Calculated properties

Zn4S2TeSe [P-4m2, tetragonal], superlattice, 2/2 stacking | GGA-PBEsol | electron effective mass 0.13 m_0
MoWSe4 [P-6m2, hexagonal] | SevenNet-0+D3(BJ) (machine-learned potential) | cell volume per atom 20.1 Å3/atom
CdCl2, sheet, 2L, θ = 180°, Cl aligned over a deeper Cl atom | PBE+D3(BJ) | ionisation energy 7.96 eV
BaSrPt2AsP [P3m1], 1 + 1 superlattice | GGA-PBEsol | cell volume per atom 23.5 Å3/atom
Al2SeS, sheet, parallel-stacked bilayer, Se on top of Al | BLYP+D3 (remark: doubtful) | electron affinity (EA) 3.50 eV
SnMgSe2 [Pm, monoclinic] | GGA-PBEsol | average distance from Mg to its 4 nearest neighbors 2.591 Å
NiCoGeSi [Pmn2_1, orthorhombic], superlattice, 2/2 stacking | GGA-PBEsol | computed band gap 0.00 eV
AlInYN3 [P3m1, trigonal] | GGA-PBE | computed band gap 1.59 eV
GaAgTe2 [P3m1, trigonal] | DFT-LDA | cell volume per atom 29.5 Å3/atom [measured: GaAgTe2 (I-42d): volume = 29.51 Å³/atom (diffraction)]
TiS [Cmcm, orthorhombic] | GGA-PBEsol (remark: doubtful: the average over energy may be far from the value at the Fermi level itself, and can even change the other way) | DOS within ~0.4 eV of E_F 0.560 states/eV per atom
InAlTi6C2 [Pmma, orthorhombic], superlattice, 2/2 stacking | GGA-PBEsol | computed band gap 0.00 eV
antiperovskite GaMn3C | DFT-LDA | E_f -0.13 eV/atom
MoWSe2Te2 [P3m1, trigonal] | r2SCAN+rVV10 | electron effective mass 0.52 m_0
ScVGe2 [Pmn21] | PET-OMAD-S (machine-learned potential) | cell volume per atom 16.1 Å3/atom
ScSbSe2Te, sheet | PBE+D3(BJ) | computed direct band gap 0.615 eV
Ga3PAsSb [Imm2] | r²SCAN | computed band gap 0.68 eV
SnS2, sheet, 2L, θ = 180°, S atop S | PBE+D3(BJ) | electron affinity (EA) 5.27 eV
SnSe2 [I-42d] | GGA-PBEsol | cell volume per atom 30.1 Å3/atom [measured: SnSe2 (P-3m1): volume = 25.74 Å³/atom (diffraction)]
GaScS3, sheet | PBE+D3(BJ) (remark: doubtful) | ionisation energy 5.00 eV
GaAlSc2N4 [P2/m, monoclinic], superlattice, 2/2 stacking | GGA-PBEsol | calculated density 4.974 g/cm³ | average nearest-neighbour interatomic distance 2.114 Å | a-axis lattice constant 5.300 Å | unit-cell parameter b 3.056 Å | lattice constant c 10.13 Å | β (conventional cell) 99.15 deg
PtO2, sheet, 2L, θ = 180°, O aligned over a deeper O atom | HSE06@PBE | electron affinity (EA) 5.13 eV
Na2MgGeO4 [C2/m] | revPBE+D3(BJ) (remark: doubtful: it includes the strain energy of another functional's geometry) | E_f -2.06 eV/atom
Ga2SeS, sheet, parallel-stacked bilayer, S on top of Se | HSE06@PBE | computed direct band gap 2.735 eV
ZrHfSe2Te2 [Pm, monoclinic] | GGA-PBEsol (remark: doubtful: it includes the strain energy of another functional's geometry) | E_f -1.09 eV/atom
Pb2TlKI6 [Amm2, orthorhombic], superlattice, 1/1 stacking | WC | computed band gap 2.18 eV
NbTaZr2N4 [Cm, monoclinic], superlattice, 1/1 stacking | PET-OMAD-S (machine-learned potential) | bulk modulus B 266 GPa
MoTe2, sheet, two layers, parallel, Te over a hollow | rev-vdW-DF2 (remark: doubtful) | ionisation energy 5.02 eV
NbS2, sheet, bilayer, 180° twist, S above a hollow site | DFT-LDA | DOS within ~0.2 eV of E_F 0.825 states/eV per atom | bilayer binding energy 0.426 J/m²
Bi2Te3, sheet, two layers, parallel, Te over Bi | RPBE+D3 | ionisation energy 4.27 eV
NiAuMgZn [P4/mmm], 1 + 1 superlattice | GGA-PBE | calculated density 9.453 g/cm³ | average nearest-neighbour interatomic distance 2.644 Å | a-axis lattice constant 4.154 Å | lattice constant c 7.032 Å | average distance from Zn to its 12 nearest neighbors 2.735 Å | average distance from Mg to its 12 nearest neighbors 2.856 Å
Ni3SeS [R3], 1 + 1 superlattice | r²SCAN | DOS within ~0.4 eV of E_F 0.449 states/eV per atom
AlScGa2As4 [Pc, monoclinic], superlattice, 2/2 stacking | GGA-PBE | electron effective mass 0.07 m_0